## orthorhombic intermetallic Au8CuAgIn2 in Pmmm, superlattice with 1/1 periodicity
LDA results
remark: doubtful: it includes the strain energy of another functional's geometry
formation energy: -0.05 eV atom⁻¹

## manganese gallium selenide Mn2Ga2Se5, sheet, bilayer, parallel stacking, Se above subsurface Se
r2SCAN results
remark: doubtful
spin polarization around the Fermi energy: 78.14 %

## trigonal YLuH2ClI3 in P3m1, superlattice with 1/1 periodicity
MGGAC results
m_h* (harmonic average over directions): 1.326 m_0

## triclinic In2H2SeS in P1, superlattice with 1/1 periodicity
r²SCAN+D3(BJ) results
cell volume per atom: 23.3 Å3/atom

## trigonal MnSeS in P3m1, superlattice with 1/1 periodicity
LDA results
total magnetic moment per atom: 0.73 μ_B/atom

## MgZrCo2Ni2 in Imm2, 1 + 1 superlattice
LDA results
near-Fermi-level density of states (DOS, window half-width ≈ 0.4 eV): 1.038 states/eV per atom
spin polarization around the Fermi energy: -21.58 %
largest local magnetic moment (spin contribution): 0.523 μB

## orthorhombic intermetallic SrPd2Al in Pmmn
SCAN results
remark: doubtful: it includes the strain energy of another functional's geometry
formation energy: -0.87 eV atom⁻¹

## cubic nickel nitride Ni8N in Fm-3m
SevenNet-l3i5 (machine-learned potential) results
cell volume per atom: 10.4 Å3/atom

## tetragonal intermetallic NbVRu4Zn2 in P4/mmm, superlattice with 1/1 periodicity
LDA results
near-Fermi-level density of states (DOS, window half-width ≈ 0.4 eV): 0.672 states/eV per atom

## tetragonal intermetallic InSn in P4/mmm, superlattice with 3/3 periodicity
PBEsol results
cell volume per atom: 26.1 Å3/atom

## tetragonal barium tantalum niobium oxide Ba2TaNbO6 in P4/mmm, superlattice with 1/1 periodicity
BEEF-vdW results
formation energy: -2.94 eV atom⁻¹

## RhNi3 in I4/mmm
PBEsol results
cell volume per atom: 11.3 Å3/atom

## trigonal NaCuClI in P3m1
RPA@r²SCAN results
formation energy: -1.19 eV atom⁻¹

## PtMg3 in Pm-3m
PBEsol results
formation energy: -0.45 eV atom⁻¹
experiment: PtMg3 (P63cm): formation enthalpy -215.6 kJ/mol (powder, 298 K, solution calorimetry)

## MoB in I41/amd
rSCAN results
near-Fermi-level density of states (DOS, window half-width ≈ 0.4 eV): 0.337 states/eV per atom

## monoclinic intermetallic Ti2Cu3Ag3 in P21/m, superlattice with 2/2 periodicity
PET-MAD-S 1.6 (machine-learned potential) results
formation energy: 0.05 eV atom⁻¹

## monoclinic CrMnAsP in P21, superlattice with 2/2 periodicity
PBEsol results
cell volume per atom: 12.7 Å3/atom

## tetragonal intermetallic MgTaPtAu in P4/mmm, superlattice with 2/2 periodicity
r2SCAN results
density ρ: 14.97 g cm⁻³
nearest-neighbor distance averaged over all atoms: 2.808 Å
cell length a: 2.939 Å
c-axis lattice parameter: 15.34 Å
mean Pt–neighbor distance (12 nearest neighbors): 2.839 Å
mean Au–neighbor distance (12 nearest neighbors): 2.891 Å

## Cr2Ir2CoNi in P-1, 2 + 2 superlattice
PBEsol results
cell volume per atom: 11.8 Å3/atom

## GeS2 in I-42d
r2SCAN results
cell volume per atom: 24.1 Å3/atom
experiment: volume 22.88 Å³/atom (diffraction)

## trigonal cerium silver gold germanide Ce2AgAuGe2 in P3m1, superlattice with 1/1 periodicity
PBEsol results
total magnetic moment per atom: 0.33 μ_B/atom

## monoclinic copper nickel zinc germanide CuNiZn2Ge in P2/c, superlattice with 2/2 periodicity
HSE06 results
calculated energy band gap: 0.00 eV

## orthorhombic intermetallic MoNi3Cu2Pd2 in Pmm2, superlattice with 1/1 periodicity
PET-OMat-S (machine-learned potential) results
formation energy: 0.09 eV atom⁻¹

## rhombohedral Sr2SbBr in R-3m
WC results
calculated energy band gap: 0.95 eV